Calculated properties

V6ZnAl (Amm2) by r²SCAN -> relative change in magnetic moment per unit volumetric strain, (dM/M)/(dV/V) 2.28, inverse volume compressibility 136 GPa
Ni2EuP2 (I4/mmm, tetragonal) by r²SCAN -> relative change in magnetic moment per unit volumetric strain, (dM/M)/(dV/V) 0.06, inverse volume compressibility 113 GPa [experiment: bulk modulus 103 GPa (single crystal, single-crystal XRD in diamond anvil cell)]
Ir2CoNb (Cmcm, orthorhombic) by r²SCAN -> relative change in magnetic moment per unit volumetric strain, (dM/M)/(dV/V) 2.77, inverse volume compressibility 275 GPa
Zr2Sr2Sb2OF2 (I4/mmm, tetragonal) by r²SCAN -> relative change in magnetic moment per unit volumetric strain, (dM/M)/(dV/V) 2.06, inverse volume compressibility 61.3 GPa
Cr2WV3 (P4/mmm, tetragonal) by r²SCAN -> relative change in magnetic moment per unit volumetric strain, (dM/M)/(dV/V) 5.10, inverse volume compressibility 160 GPa
InNiLa4 (P21/m, monoclinic) by r²SCAN -> relative change in magnetic moment per unit volumetric strain, (dM/M)/(dV/V) 5.25, inverse volume compressibility 32.1 GPa
In2Pt9Co (P4/mmm, tetragonal) by r²SCAN -> relative change in magnetic moment per unit volumetric strain, (dM/M)/(dV/V) 0.57, inverse volume compressibility 226 GPa
ZnNi5Fe2 (I4/mmm, tetragonal) by r²SCAN -> relative change in magnetic moment per unit volumetric strain, (dM/M)/(dV/V) 0.77, inverse volume compressibility 190 GPa
TiSbS3 (Pnma, orthorhombic) by r2SCAN+rVV10 -> relative change in magnetic moment per unit volumetric strain, (dM/M)/(dV/V) 0.30, inverse volume compressibility 37.5 GPa
FePd6Cu (P4/mmm) by r²SCAN -> relative change in magnetic moment per unit volumetric strain, (dM/M)/(dV/V) 0.43, inverse volume compressibility 180 GPa
Cu3FeZr4 (P4/mmm, tetragonal) by r²SCAN -> relative change in magnetic moment per unit volumetric strain, (dM/M)/(dV/V) 1.72, inverse volume compressibility 123 GPa
PtPdTi6 (Pm-3, cubic) by r²SCAN -> relative change in magnetic moment per unit volumetric strain, (dM/M)/(dV/V) 1.68, inverse volume compressibility 154 GPa
MnY2Ge3 (Pmm2, orthorhombic) by r²SCAN -> relative change in magnetic moment per unit volumetric strain, (dM/M)/(dV/V) 0.61, inverse volume compressibility 76.6 GPa
Mg3Sc6O (R-3m, rhombohedral) by r²SCAN -> relative change in magnetic moment per unit volumetric strain, (dM/M)/(dV/V) 0.30, inverse volume compressibility 58.1 GPa
Ti2Ge (I4/mmm, tetragonal) by r²SCAN -> relative change in magnetic moment per unit volumetric strain, (dM/M)/(dV/V) 2.62, inverse volume compressibility 128 GPa
HfTiZn4 (F-43m) by r²SCAN -> relative change in magnetic moment per unit volumetric strain, (dM/M)/(dV/V) 0.33, inverse volume compressibility 120 GPa
AlGa2Sc5 (I4/mcm, tetragonal) by r²SCAN -> relative change in magnetic moment per unit volumetric strain, (dM/M)/(dV/V) 1.92, inverse volume compressibility 72.8 GPa
IrV2Ti2 (I4/mmm, tetragonal) by r²SCAN -> relative change in magnetic moment per unit volumetric strain, (dM/M)/(dV/V) 9.04, inverse volume compressibility 161 GPa
GaFe8Zr3 (P3m1, trigonal) by r²SCAN -> relative change in magnetic moment per unit volumetric strain, (dM/M)/(dV/V) 1.12, inverse volume compressibility 134 GPa
MnCu2AgSe4 (I-42m, tetragonal) by r²SCAN -> relative change in magnetic moment per unit volumetric strain, (dM/M)/(dV/V) 1.13, inverse volume compressibility 61.6 GPa
Zn2Ir4FeTi (P4/mmm, tetragonal) by r²SCAN -> relative change in magnetic moment per unit volumetric strain, (dM/M)/(dV/V) 0.44, inverse volume compressibility 249 GPa
Pt5NiFe6 (Immm, orthorhombic) by r²SCAN -> relative change in magnetic moment per unit volumetric strain, (dM/M)/(dV/V) 0.44, inverse volume compressibility 211 GPa
FeTiGe (Pnma, orthorhombic) by r²SCAN -> relative change in magnetic moment per unit volumetric strain, (dM/M)/(dV/V) 1.61, inverse volume compressibility 141 GPa
In2TiSc5 (Amm2, orthorhombic) by r²SCAN -> relative change in magnetic moment per unit volumetric strain, (dM/M)/(dV/V) 0.13, inverse volume compressibility 71.4 GPa